First-principles data

When NbF5 [C2/m] is calculated with r²SCAN, the cell volume per atom is 14 Å^3/atom. In experiments on NbF5 (C2/m), the volume is 14.72 Å³/atom (diffraction).
When C15 ZrMo2 is calculated with optB86b-vdW, the cell volume per atom is 18 Å^3/atom. In experiments on it, the volume is 17.92 Å³/atom (diffraction).
We ran LDA on columbite-type CaNb2O6 and found that its cell volume per atom is 12 Å^3/atom. In the lab, it shows a volume of 12.41 Å³/atom (diffraction).
We ran r²SCAN0 on thenardite (Na2SO4) [Fddd] and found that its cell volume per atom is 12 Å^3/atom. Measurements on it find a volume of 12.67 Å³/atom (diffraction).
We ran LDA on tetragonal AgGaS2 and found that its cell volume per atom is 20 Å^3/atom. Measurements on it find a volume of 21.15 Å³/atom (diffraction).
When MnNi [P4/mmm] is calculated with MACE-MPA-0 (a learned potential that was trained on PBE), at its own relaxed structure and not DFT's (remark: in space group Pm-3m), the cell volume per atom is 13 Å^3/atom. In experiments on it, the volume is 11.89 Å³/atom (diffraction).
We ran BLYP on orthorhombic CrB and found that its cell volume per atom is 9 Å^3/atom. As measured, it has a volume of 8.50 Å³/atom (diffraction).
We ran PBE+D3 on skutterudite IrSb3 and found that its cell volume per atom is 25 Å^3/atom. When it is measured, the volume is 24.73 Å³/atom (diffraction).
We ran LDA on YbCl2 [Pbca] and found that its cell volume per atom is 23 Å^3/atom. When it is measured, the volume is 25.61 Å³/atom (diffraction).
When AlOCl [Pmmn] is calculated with rev-vdW-DF2, the cell volume per atom is 15 Å^3/atom. Experimentally, AlOCl (Pmmn) has a volume of 16.71 Å³/atom (diffraction).
We ran HSE06 on LaAu [Pnma] and found that its cell volume per atom is 28 Å^3/atom.
When TlSe-type TlS is calculated with OFR2, the cell volume per atom is 26 Å^3/atom. Experimentally, TlS (I4/mcm) has a volume of 25.76 Å³/atom (diffraction).
When CeS [Fm-3m] is calculated with revPBE+D3, the cell volume per atom is 22 Å^3/atom. In experiments on it, the volume is 24.11 Å³/atom (diffraction).
When chalcopyrite AgInSe2 [I-42d] is calculated with PBE+D3, the cell volume per atom is 28 Å^3/atom. In the lab, it shows a volume of 27.00 Å³/atom (diffraction).
When B2 RuAl [Pm-3m] is calculated with PET-OMat (a learned potential that was trained on PBE), at its own relaxed structure and not DFT's, the cell volume per atom is 14 Å^3/atom. Experimentally, it has a volume of 13.39 Å³/atom (diffraction).
When T′-phase Nd2CuO4 is calculated with PBEsol, the cell volume per atom is 13 Å^3/atom. In experiments on Nd2CuO4 (I4/mmm), the volume is 13.57 Å³/atom (293 K, diffraction).
When AlO(OH) [Pmn21] is calculated with LAK, the cell volume per atom is 7 Å^3/atom. In experiments on it, the volume is 7.05 Å³/atom (diffraction).
We ran PBE0 on Cu2NiSn [Fm-3m] and found that its cell volume per atom is 14 Å^3/atom. Experimentally, it has a volume of 13.26 Å³/atom (diffraction).
When β-Ge3N4 is calculated with rVV10, the cell volume per atom is 13 Å^3/atom.
When anglesite (PbSO4) [Pnma] is calculated with LAK, the cell volume per atom is 14 Å^3/atom.
When NaV2O5 [Pmmn] is calculated with revPBE+D3, the cell volume per atom is 12 Å^3/atom. Experimentally, NaV2O5 (Pmmn) has a volume of 12.25 Å³/atom (295 K, diffraction).
When alpha-FeP4 is calculated with r²SCAN+D4, the cell volume per atom is 14 Å^3/atom. Measurements on FeP4 (C2221) find a volume of 14.13 Å³/atom (diffraction).
When cubic perovskite KMnF3 is calculated with r²SCAN+D3, the cell volume per atom is 15 Å^3/atom. Measurements on it find a volume of 14.68 Å³/atom (240 K, diffraction).
We ran B3LYP on H4B2O4 [P21/c] (remark: it relaxed far from the starting structure) and found that its cell volume per atom is 20 Å^3/atom. Experimentally, it has a volume of 8.98 Å³/atom (273 K, diffraction).
When HoMnO3 [P63cm] is calculated with HSE06, the cell volume per atom is 12 Å^3/atom. When it is measured, the volume is 12.43 Å³/atom (diffraction).
We ran r²SCAN+D4 on NH6AsO4 [I-42d] and found that its cell volume per atom is 9 Å^3/atom. In the lab, it shows a volume of 9.53 Å³/atom (diffraction).
We ran r²SCAN on lacunar spinel AlV4S8 [F-43m] and found that its cell volume per atom is 18 Å^3/atom.
We ran B3LYP on rock-salt YbP and found that its cell volume per atom is 23 Å^3/atom. In experiments on YbP (Fm-3m), the volume is 21.39 Å³/atom (diffraction).
We ran r²SCAN on rock-salt LaP and found that its cell volume per atom is 28 Å^3/atom. When it is measured, the volume is 27.18 Å³/atom (diffraction).
When MnP-type NiSi [Pnma] is calculated with HSEsol, the cell volume per atom is 12 Å^3/atom. Measurements on NiSi (Pnma) find a volume of 12.10 Å³/atom (diffraction).
When Cu2MnAl Heusler alloy [Fm-3m] is calculated with LAK, the cell volume per atom is 14 Å^3/atom. As measured, it has a volume of 13.17 Å³/atom (diffraction).
We ran SCAN on delta′-LiAl3 [Pm-3m] and found that its cell volume per atom is 16 Å^3/atom.